DFT results

Crystal, Symmetry, System, Method, Calculated min. direct gap [eV], measured
Ga3P2As, P3m1, -, DFT (r2SCAN), 1.694, -
Cs2CdPbBr6, "Fm-3m, cubic", "under biaxial strain of +2% in the (001) plane, other dimensions fixed", DFT (PBEsol), 2.453, -
Ce3HfO8, "P4/mmm, tetragonal", at p = 4.5 GPa, DFT (PBE), 1.916, -
WSSe, P-3m1, -1.5% uniaxial strain along [11-20], RPBE, 1.794, "WSSe (alloy, P63/mmc): optical gap 1.77 eV (1 layer, micro-photoluminescence peak)"